{"formula": "Ba₂SrSc", "sg": "F4̄3m", "xc": "HSE06", "density of states within about 0.2 eV of the Fermi level [states/eV per atom]": 1.242, "mean Fermi velocity [10⁵ m/s]": 2.342, "shear modulus (Hill average) [GPa]": 10.02, "Young's modulus (Hill average) [GPa]": 24.42, "elastic constant C11 [GPa]": 21.83, "elastic constant C12 [GPa]": 10.77}
{"formula": "BeZnSnPbSb₄", "sg": "I4̄", "xc": "GGA-PBEsol", "volume [Å³ per atom]": 29.8}
{"formula": "PbGe2Si5", "sg": "Pmm2", "xc": "r²SCAN+SOC", "formation energy [eV per atom]": 0.16}
{"formula": "Si₄C₃Ge", "sg": "P4̄3m", "case": "+1.5% biaxial strain parallel to (001)", "xc": "GGA-PBEsol", "remark": "doubtful: the k-mesh, or the interpolation on it, may be too coarse", "density of states within about 0.2 eV of the Fermi level [states/eV per atom]": 0.136}
{"formula": "MgNi₂Al", "sg": "P4/mmm", "xc": "GGA-PBEsol", "resistivity times mean free path, ρλ (mean over directions) [10⁻¹⁶ Ω m²]": 7.765, "resistivity times mean free path, ρλ (in the basal plane) [10⁻¹⁶ Ω m²]": 7.519, "resistivity times mean free path, ρλ (along c) [10⁻¹⁶ Ω m²]": 8.311, "Poisson's ratio (Hill average)": 0.310, "longitudinal speed of sound in a polycrystal [km/s]": 5.924, "transverse speed of sound in a polycrystal [km/s]": 3.110}
{"formula": "In₅GaSb₆", "sg": "P4̄m2", "xc": "PET-MAD-S 1.6 (machine-learned potential)", "lowest optical phonon at the zone centre (negative if imaginary) [cm⁻¹]": 34.10, "mean lattice thermal conductivity at 300 K [W/(m K)]": 10.80, "lattice thermal conductivity across the c axis at 300 K [W/(m K)]": 11.47, "lattice thermal conductivity along the c axis at 300 K [W/(m K)]": 9.481, "mean lattice thermal conductivity at 300 K with a single isotope of each element [W/(m K)]": 10.87}
{"formula": "YInCu₂Te₄", "sg": "P2/m", "xc": "GGA-PBEsol", "lowest optical phonon at the zone centre (negative if imaginary) [cm⁻¹]": 26.26}
{"formula": "K₂InH₅", "sg": "P4/mmm", "xc": "HISS", "elastic Debye temperature [K]": 265.6}
{"formula": "HfTi₄Mn", "sg": "C2/m", "case": "-1.2% biaxial strain parallel to (001)", "xc": "r²SCAN", "longest distance from Hf to its first shell of neighbours [Å]": 3.103, "strain normal to the (001) plane [%]": 0.863}
{"formula": "YRuIr", "sg": "Imma", "case": "+1.5% biaxial strain parallel to (001)", "xc": "r²SCAN+SOC", "density of states within about 0.2 eV of the Fermi level [states/eV per atom]": 0.945, "energy relative to the unstrained cell [meV/atom]": 5.153, "mean in-plane stress, positive in tension [GPa]": 3.087}
{"formula": "Na2MgHgF6", "sg": "R3", "case": "-0.5% uniaxial strain along [1-100]", "xc": "GGA-PBEsol", "lowest optical phonon at the zone centre (negative if imaginary) [cm⁻¹]": 103.5, "mean electronic relative permittivity": 2.355, "long-wavelength refractive index (mean over directions)": 1.535}
{"formula": "Ag₂Sb", "sg": "C2/c", "xc": "HISS", "density of states within about 0.2 eV of the Fermi level [states/eV per atom]": 0.360}
{"formula": "MgZn3O4", "sg": "I-42m", "xc": "HSE06", "calculated smallest direct gap [eV]": 3.053, "measured": "MgZn3O4 (alloy, P63mc): band gap 3.83 eV (film, optical absorption)"}
{"formula": "YSc₃Ag₄", "sg": "P4/mmm", "xc": "r²SCAN", "volume [Å³ per atom]": 20.9}
{"formula": "CaGeI₄", "sg": "C2/m", "xc": "r²SCAN+rVV10", "remark": "without LO-TO splitting", "highest zone-center phonon [cm⁻¹]": 210}
{"formula": "ordered InP₀.₂₅As₀.₅Sb₀.₂₅", "sg": "P4̄m2", "xc": "HISS", "volume [Å³ per atom]": 28.7}
{"formula": "La₂AuZnSi₂", "sg": "P6̄m2", "xc": "SevenNet-0 (machine-learned potential)", "elastic constant C44 [GPa]": 21.49, "Poisson's ratio (Hill average)": 0.369, "longitudinal speed of sound in a polycrystal [km/s]": 3.812, "transverse speed of sound in a polycrystal [km/s]": 1.736, "elastic Debye temperature [K]": 204.7}
{"formula": "BaAlGaPo₄", "sg": "I222", "xc": "HSE06", "lattice constant a [Å]": 6.893, "lattice constant b [Å]": 8.774, "lattice constant c [Å]": 8.836, "density [g/cm³]": 6.649, "mean distance to the nearest neighbour [Å]": 2.869}
{"formula": "CaCuSi₂", "sg": "P6₃/mmc", "xc": "AM05", "calculated band gap [eV]": 0.00}
{"formula": "Sr2Ge4Te5S", "sg": "C2/m", "xc": "r²SCAN", "remark": "without LO-TO splitting", "highest zone-center phonon [cm⁻¹]": 281}
{"formula": "InCu₃O₂", "sg": "P2", "xc": "MACE-MPA-0+D3(BJ) (machine-learned potential)", "remark": "doubtful: it relaxed to a cell whose proportions differ from the given one's by over 8%; without LO-TO splitting", "highest zone-center phonon [cm⁻¹]": 642}
{"formula": "GeSnS3Te", "sg": "P3m1", "xc": "r²SCAN+D3(BJ)", "remark": "without LO-TO splitting", "highest zone-center phonon [cm⁻¹]": 353}
{"formula": "titanium monoboride", "sg": "Pnma", "xc": "r²SCAN+D3(BJ)", "volume [Å³ per atom]": 10.4, "measured": "volume 10.67 Å³/atom (diffraction)"}
{"formula": "calcite (calcium carbonate)", "case": "at 8 GPa", "xc": "HSE06", "volume [Å³ per atom]": 11.4, "measured": "CaCO3 (R-3c) at ambient pressure: volume 12.25 Å³/atom (diffraction)"}
{"formula": "ordered Al₀.₇₅In₀.₂₅Te", "sg": "I4̄2m", "xc": "MS0", "formation energy [eV per atom]": -0.08}
{"formula": "Zr₅VAu₂", "sg": "P4̄m2", "xc": "r²SCAN", "remark": "not the ground state", "lowest optical phonon at the zone centre (negative if imaginary) [cm⁻¹]": 86.57}
{"formula": "indium metal", "sg": "I4/mmm", "case": "under uniaxial strain of +1.6% in the [110] direction", "xc": "GGA-PBEsol", "phonon-limited resistivity at 300 K [μΩ cm]": 7.5, "measured": "unstrained In (face-centered tetragonal, I4/mmm): resistivity 8.4 μΩ cm (273 K)"}
{"formula": "B6P", "sg": "R-3m", "case": "at 15 GPa", "xc": "r²SCAN", "electron effective mass [electron masses]": 0.36}
{"formula": "Al₃NP₂", "sg": "P4̄m2", "case": "under uniaxial strain of +3% in the [001] direction, other dimensions fixed", "xc": "PET-MAD-S 1.6 (machine-learned potential)", "energy relative to the unstrained cell [meV/atom]": 7.320, "uniaxial stress, positive in tension [GPa]": 4.702}
{"formula": "Ag₂InBS₄", "sg": "I4̄", "case": "biaxially strained by +3% in the (001) plane, cell otherwise fixed", "xc": "r²SCAN+D3(BJ)", "energy relative to the unstrained cell [meV/atom]": 17.13, "mean in-plane stress, positive in tension [GPa]": 4.281}
{"formula": "zinc monoxide", "sg": "P6₃mc", "xc": "r²SCAN+SOC", "volume [Å³ per atom]": 11.8}
{"formula": "In2GaAlP4", "sg": "Pm", "case": "-1% uniaxial strain along [010]", "xc": "GGA-PBEsol", "remark": "without LO-TO splitting", "highest zone-center phonon [cm⁻¹]": 419}